DFT results

With DFT (r2SCAN), we obtain for SrBiFeNbO6 [R3] a lattice constant a of 5.771 Å, a lattice constant c of 13.71 Å, a density of 6.818 g/cm³, a mean distance to the nearest neighbour of 2.063 Å, a shortest distance from O to its first shell of neighbours of 1.899 Å and a longest distance from O to its first shell of neighbours of 2.197 Å.
With DFT (r2SCAN), we obtain for CaLa2CoBi [Imma] (-1% biaxial strain in the (001) plane) a lattice constant a of 7.454 Å, a lattice constant b of 10.15 Å, a lattice constant c of 7.661 Å, a density of 6.710 g/cm³, a mean distance to the nearest neighbour of 2.814 Å and a shortest distance from Bi to its first shell of neighbours of 3.686 Å.
With hybrid DFT (HSE06), we obtain for Ca3 Hf1 O8 Sr3 [C2/m] (+1% [001] uniaxial strain) a lattice constant a of 9.886 Å, a lattice constant b of 9.832 Å, a lattice constant c of 6.973 Å, a density of 4.754 g/cm³, a mean distance to the nearest neighbour of 2.289 Å and a shortest distance from Hf to its first shell of neighbours of 2.089 Å.
Calculations on Nb3 Ru1 [Pm-3n] with DFT (r2SCAN) yield a lattice constant a of 5.141 Å, a density of 9.281 g/cm³, a mean distance to the nearest neighbour of 2.647 Å, a shortest distance from Nb to its first shell of neighbours of 2.571 Å and a longest distance from Nb to its first shell of neighbours of 3.148 Å.
With DFT (r2SCAN), we obtain for orthorhombic La₂CuO₄ a lattice constant a of 5.312 Å, a lattice constant b of 13.12 Å, a lattice constant c of 5.472 Å, a density of 7.059 g/cm³, a mean distance to the nearest neighbour of 2.149 Å and a shortest distance from La to its first shell of neighbours of 2.328 Å. Experimentally, it has a = 5.352, b = 13.157, c = 5.4 Å (diffraction, on the paper's own axes) and a density of 7.03 g/cm³ (single crystal, annealed in N2).
Calculations on Au4 Ca5 Mg1 [P4/mmm] (-1.2% [001] uniaxial strain) with DFT (r2SCAN) yield a lattice constant a of 3.662 Å, a lattice constant c of 18.57 Å, a density of 6.751 g/cm³, a mean distance to the nearest neighbour of 3.141 Å, a shortest distance from Au to its first shell of neighbours of 3.082 Å and a longest distance from Au to its first shell of neighbours of 3.163 Å.
With hybrid DFT (HSE06), we obtain for Al1 Ga1 In2 P3 Sb1 [Pm] (+0.8% (001) biaxial strain) a lattice constant a of 7.216 Å, a lattice constant b of 4.172 Å, a lattice constant c of 7.157 Å, a density of 4.429 g/cm³, a mean distance to the nearest neighbour of 2.454 Å and a shortest distance from P to its first shell of neighbours of 2.369 Å.
Calculations on Ba1 Nb4 O12 Sr1 [P2/m] (+1.2% (100) biaxial strain) with DFT (r2SCAN) yield a lattice constant a of 5.945 Å, a lattice constant b of 3.920 Å, a lattice constant c of 10.62 Å, a density of 5.289 g/cm³, a mean distance to the nearest neighbour of 1.989 Å and a shortest distance from Nb to its first shell of neighbours of 1.873 Å.
With DFT (r2SCAN), we obtain for S2 Se1 Sn5 Te2 [R-3m] (at a pressure of 2 GPa) a lattice constant a of 4.255 Å, a lattice constant c of 51.65 Å, a density of 6.102 g/cm³, a mean distance to the nearest neighbour of 2.967 Å, a shortest distance from Te to its first shell of neighbours of 3.115 Å and a longest distance from Te to its first shell of neighbours of 3.115 Å.
Calculations on Cu1 Zr1 [Cm] (-3% [001] uniaxial strain) with DFT (r2SCAN) yield a lattice constant a of 6.630 Å, a lattice constant b of 8.312 Å, a lattice constant c of 5.116 Å, a density of 7.437 g/cm³, a mean distance to the nearest neighbour of 2.623 Å and a shortest distance from Zr to its first shell of neighbours of 2.614 Å. Measurements on unstrained Cu1 Zr1 (amorphous, metallic glass) find a density of 7.33 g/cm³.
With DFT (r2SCAN), we obtain for SbAl4PAs4 [Imm2] a lattice constant a of 4.025 Å, a lattice constant b of 4.029 Å, a lattice constant c of 29.95 Å, a density of 3.831 g/cm³, a mean distance to the nearest neighbour of 2.473 Å and a shortest distance from Sb to its first shell of neighbours of 2.798 Å.
With DFT (r2SCAN), we obtain for K1 La1 O6 Ta2 [Fm-3m] a lattice constant a of 8.050 Å, a density of 8.096 g/cm³ and a mean distance to the nearest neighbour of 2.179 Å.
Calculations on Ir3RhCo6 [P3m1] with DFT (PBEsol) yield a lattice constant a of 2.617 Å, a lattice constant c of 20.37 Å, a density of 14.20 g/cm³ and a mean distance to the nearest neighbour of 2.490 Å.
With DFT (r2SCAN), we obtain for Au4 Ba3 In2 [C2/m] a lattice constant a of 12.49 Å, a lattice constant b of 4.813 Å, a lattice constant c of 9.660 Å, a density of 8.933 g/cm³, a mean distance to the nearest neighbour of 3.005 Å and a β of the conventional cell of 113.7 °.
With DFT (PBE), we obtain for Nd3Fe3Ge7 [Amm2] a lattice constant a of 4.345 Å, a lattice constant b of 4.327 Å and a lattice constant c of 26.28 Å.
Calculations on tetradymite-type Sb2SeTe2 [R-3m] with rVV10 yield a lattice constant a of 4.296 Å, a lattice constant c of 30.26 Å, a density of 5.951 g/cm³ and a mean distance to the nearest neighbour of 3.047 Å. In the lab, it shows a = 4.188, c = 29.937 Å (302 K, diffraction).
With rVV10, we obtain for Hf1 S2 Se2 V1 [P-3m1] a lattice constant a of 3.575 Å, a lattice constant c of 11.94 Å, a density of 5.673 g/cm³ and a mean distance to the nearest neighbour of 2.552 Å.
Calculations on Au2 In2 Sb1 [P-3m1] with DFT (r2SCAN) yield a lattice constant a of 4.455 Å, a lattice constant c of 7.017 Å, a density of 10.26 g/cm³ and a mean distance to the nearest neighbour of 2.813 Å.
With DFT (PBEsol), we obtain for Co1 In2 Sc3 [P4/mmm] (at a pressure of 15 GPa) a lattice constant a of 3.021 Å, a lattice constant c of 11.14 Å, a density of 6.916 g/cm³, a mean distance to the nearest neighbour of 2.767 Å, a shortest distance from In to its first shell of neighbours of 2.945 Å and a longest distance from In to its first shell of neighbours of 3.021 Å.
Calculations on La4Cu4As3P [Imm2] (at 6 GPa) with DFT (r2SCAN) yield a lattice constant a of 4.053 Å, a lattice constant b of 16.79 Å, a lattice constant c of 7.030 Å, a density of 7.397 g/cm³, a mean distance to the nearest neighbour of 2.581 Å and a shortest distance from P to its first shell of neighbours of 2.277 Å.
Calculations on La1 Mn1 N1 Si1 [P4/nmm] (spin-paired calculation) with DFT (PBEsol) yield a lattice constant a of 3.765 Å, a lattice constant c of 8.506 Å, a density of 6.499 g/cm³ and a mean distance to the nearest neighbour of 2.089 Å.
Calculations on C₆H₄ClN₃ [P-1] (at a pressure of 1 GPa) with r2SCAN+D3(BJ) yield a lattice constant a of 6.227 Å, a lattice constant b of 6.807 Å, a lattice constant c of 7.811 Å, a density of 1.857 g/cm³, a mean distance to the nearest neighbour of 1.218 Å and a shortest distance from N to its first shell of neighbours of 1.314 Å. Measurements on C6H4ClN3 (P-1) find a = 6.376, b = 7.08, c = 7.992 Å (single crystal, 100 K, single-crystal diffraction, on the paper's own axes).
Calculations on 8H-ZnS (-2.4% (11-20) biaxial strain) with hybrid DFT (HSE06) yield a lattice constant a of 3.785 Å, a lattice constant c of 24.46 Å, a density of 4.173 g/cm³, a mean distance to the nearest neighbour of 2.320 Å, a shortest distance from Zn to its first shell of neighbours of 2.319 Å and a longest distance from Zn to its first shell of neighbours of 2.337 Å. Experiment gives unstrained ZnS (8H, P63mc) a = 3.82, c = 24.96 Å. Experiment gives unstrained ZnS (wurtzite, P63mc) a density of 4088 kg/m³ (298 K).
Calculations on B4 Co1 Cr4 Ni1 [Pmmm] with DFT (r2SCAN) yield a lattice constant a of 3.016 Å, a lattice constant b of 4.350 Å, a lattice constant c of 6.587 Å, a density of 7.087 g/cm³, a mean distance to the nearest neighbour of 1.966 Å and a shortest distance from Co to its first shell of neighbours of 1.991 Å.